r²SCAN predicts that hexagonal Na3P in P63/mmc has a density ρ of 1.808 g/cm³, an average nearest-neighbor distance ⟨d<sub>NN</sub>⟩ of 2.870 Å, a unit cell dimension a of 4.918 Å, a lattice constant c of 8.764 Å and a mean bond length between the P site and its 11 nearest neighbours of 3.049 Å. In the lab, Na3P (P63/mmc) shows a density of 1.74 g/cm³ (Na3As type, 298 K) and a = 4.99 Å (Na3As type). PET-OMAD-S (machine-learned potential) predicts that HfSiC2 in P63mc has a frequency of the lowest Γ-point optical mode (negative values denote imaginary frequencies) of 44.52 1/cm. DFT-LDA gives 1T-hafnium diselenide (strained +2.25% in shear between [11-20] and [0001]) an energy relative to the unstrained structure of 0.569 meV atom⁻¹ and a shearing stress of 0.349 GPa. LDA (VWN) gives monoclinic RuCo<sub>2</sub>NiSi<sub>8</sub> in C2/m, no. 12 (12 GPa) a DOS near E<sub>F</sub> (about ±0.4 eV) of 0.332 states/eV per atom. vdW-DF predicts that alpha-diplatinum silicide (biaxial ε<sub>∥</sub> = +3.6%, (110) plane) (remark: doubtful: the differences between the cells may be largely numerical noise or rounding; without LO-TO splitting) has a highest optical phonon frequency at Γ of 268 1/cm. DFT-LDA predicts that trigonal Nb<sub>2</sub>VN<sub>3</sub> in P-3m1, no. 164 (1.5 GPa) has a DOS near E<sub>F</sub> (about ±0.2 eV) of 0.597 states/eV per atom. GFN1-xTB (tight binding) gives InGaN2 in P3m1 (+2.4% uniaxial strain along [0001], other dimensions held) a frequency of the lowest Γ-point optical mode (negative values denote imaginary frequencies) of 80.78 1/cm. PET-MAD-S 1.6 (machine-learned potential) predicts that tetragonal HgPbSe<sub>2</sub> in P4/mmm, no. 123 has a compression modulus of 52 GPa. rVV10 predicts that monoclinic ZrPtS<sub>4</sub> in P2/m, no. 10 has a mean bond length between the Pt site and its 6 nearest neighbours of 2.469 Å. PET-OMAD-S (machine-learned potential) predicts that orthorhombic Al<sub>3</sub>GaSb<sub>2</sub>As<sub>2</sub> in Cmm2, no. 35 (biaxial ε<sub>∥</sub> = +2.4%, (001) plane) has an atomic volume of 26.4 Å^3/atom. PBE+U predicts that NaCa3V4O12 in R-3 has a largest local magnetic moment (spin contribution) of 1.000 μB. MACE-MPA-0 (machine-learned potential) gives rhombohedral Mg<sub>2</sub>Ni<sub>3</sub>P in R-3m, no. 166 (+0.5% strain applied along the [0001] axis) an atomic volume of 12.9 Å^3/atom. GFN1-xTB (tight binding) predicts that willemite-II Si3N4 in I-43d (-1.2% uniaxial strain along [111]) has an atomic volume of 10.4 Å^3/atom. Experiment gives unstrained Si3N4 (P63/m) a volume of 10.42 Å³/atom (diffraction). HSE06@PBE predicts that monoclinic Na<sub>2</sub>TaNbO<sub>6</sub> in C2, no. 5 has a computed energy gap of 5.83 eV. GGA-PBE predicts that MgY2Te4 in P-6m2 (+2% biaxial strain in the (0001) plane, other dimensions held) (remark: without LO-TO splitting) has a highest optical phonon frequency at Γ of 242 1/cm. GGA-PBE predicts that In2YAlN4 in Cm has a m<sub>e</sub>* of 0.14 m₀.